Simulation summary

Q: What does LDA give for the (11-20) Cd2Hg2ZnTe5 surface (R3m) (9.3 Å film)?
A: The computed lowest direct bandgap is 1.058 eV.

Q: What does HSE06+D3(BJ) give for a sheet of δ-GaSe (P63mc) (4 layers)?
A: The computed lowest direct bandgap is 1.967 eV.
In experiments on GaSe (P63mc), the band gap is 2.3 eV (film, 3 layers, 77 K, scanning tunnelling spectroscopy).

Task: estimate the GGA-PBEsol result for the (010) surface of AgGaAsBr (Cc) (8.3 Å film).
Answer: computed lowest direct bandgap 1.119 eV

Q: What does HSE06@PBE give for the (10-11) CaZn2As2 surface (P-3m1) (12.9 Å film)?
A: The computed lowest direct bandgap is 1.463 eV.

Q: What does r²SCAN give for hexagonal chromium disilicide?
A: The computed lowest direct bandgap is 0.757 eV.
When it is measured, the smallest direct gap is 0.67 eV (optical absorption).

Task: estimate the HSE result for the (001) anatase hafnia surface (13.2 Å film).
Answer: computed lowest direct bandgap 5.182 eV
Experiment gives bulk HfO2 (phase not stated) a smallest direct gap of 5.9 eV.

Q: What does GGA-PBEsol give for the (11-20) Al2CS surface (R3m) (6.8 Å film) (remark: doubtful: the gap is so narrow that the bands may be crossed or inverted)?
A: The computed lowest direct bandgap is 0.168 eV.

Task: estimate the PBE+D3(BJ) result for Ge2AsP (Cm).
Answer: computed lowest direct bandgap 0.355 eV

Task: estimate the GGA-PBEsol result for GaSc2N3 (P-3m1).
Answer: computed lowest direct bandgap 1.947 eV

Task: estimate the HSEsol result for the (010) AgBiS surface (Pnma) (6.6 Å film).
Answer: computed lowest direct bandgap 1.271 eV

Task: estimate the HSE06@PBE result for the (11-20) Cd2SSe surface (P3m1) (4.3 Å film).
Answer: computed lowest direct bandgap 3.062 eV

Task: estimate the HSE06@PBE result for AlNbO4 (aluminum niobate) (Pbcn).
Answer: computed lowest direct bandgap 4.823 eV

Q: What does HSE give for the (010) surface of MgSc2GeO6 (P21/c) (10.6 Å film)?
A: The computed lowest direct bandgap is 4.633 eV.

Task: estimate the HSE06@PBE result for a 2D sheet of W4SSe7 (Cm) (1 layer).
Answer: computed lowest direct bandgap 2.046 eV

Q: What does HSEsol give for the (010) SnGe2Se3 surface (Cm) (6.0 Å film)?
A: The computed lowest direct bandgap is 1.040 eV.

Task: estimate the revPBE result for the (11-20) HgZnSe2 surface (P3m1) (8.3 Å film).
Answer: computed lowest direct bandgap 1.380 eV